## Sr2Fe(CN)2 (I4/mmm, tetragonal)
r²SCAN results
atomic volume: 17.0 A^3/atom

## CsCoO3 (P6_3/mmc, hexagonal)
r2SCAN+U results
atomic volume: 16.7 A^3/atom

## Sr4CrOsTc2O12 (Cm, monoclinic)
r²SCAN results
atomic volume: 12.7 A^3/atom

## CsLi3Hg2S4 (Cmme, orthorhombic)
r2SCAN+rVV10 results
atomic volume: 24.3 A^3/atom

## K2AgFeI6 (P2_1/c, monoclinic)
r2SCAN+rVV10 results
atomic volume: 35.2 A^3/atom

## KFeI4 (P4/nbm)
r2SCAN+rVV10 results
atomic volume: 41.5 A^3/atom

## VMnB (Cmcm, orthorhombic)
PBE results
atomic volume: 9.7 A^3/atom

## PbS (Cmcm)
PBE results
atomic volume: 27.6 A^3/atom
lab value: PbS (Fm-3m): volume 25.98 Å³/atom (200 K, diffraction)

## ScZr3Co2 (Cmme)
r²SCAN results
atomic volume: 18.6 A^3/atom

## MgSc2SiO6 (R3, rhombohedral)
r²SCAN results
atomic volume: 10.0 A^3/atom

## KAcSiS4 (P21/m)
HSEsol results
atomic volume: 26.4 A^3/atom

## Sr3Sc4O9 (R3, rhombohedral)
PBE results
atomic volume: 14.0 A^3/atom

## C16 copper dialuminide
PBE results
atomic volume: 14.9 A^3/atom
lab value: volume 14.96 Å³/atom (diffraction)

## CeCrOsO6 (Pna21)
r2SCAN+U results
atomic volume: 11.6 A^3/atom

## orthorhombic TiNiSi
PBEsol results
atomic volume: 12.8 A^3/atom
lab value: volume 13.19 Å³/atom (diffraction)

## PbCd2O4 (Pbam)
r²SCAN results
atomic volume: 13.4 A^3/atom